Experimentally, InAgS2 (Pna21) has a band gap of 1.98 eV (300 K, polarized electroreflectance). We ran HSE06, with r²SCAN's spin-orbit correction on InAgS2 in Pna2_1 and found that its calculated bandgap of the PV cell absorber is 1.65 eV. When SnGa2ZnN4 in Pmn2_1 (light: 520, lifetime: 1, gap: HSE06, bands: semilocal) is calculated with HSE06, with r²SCAN's spin-orbit correction, the calculated bandgap of the PV cell absorber is 2.08 eV. We ran HSE06, with r²SCAN's spin-orbit correction on CdZnTe2 in I-42d (light: sun, lifetime: 1, gap: HSE06, bands: semilocal) and found that its calculated bandgap of the PV cell absorber is 1.62 eV. We ran HSE06, with r²SCAN's spin-orbit correction on ZnMgCa2As2Cl2 in P2_1/m and found that its calculated bandgap of the PV cell absorber is 1.90 eV. When BeCdSe2 in Pna2_1 (light: 405, lifetime: 1, gap: HSE06, bands: semilocal) is calculated with HSE06, with r²SCAN's spin-orbit correction, the calculated bandgap of the PV cell absorber is 2.72 eV.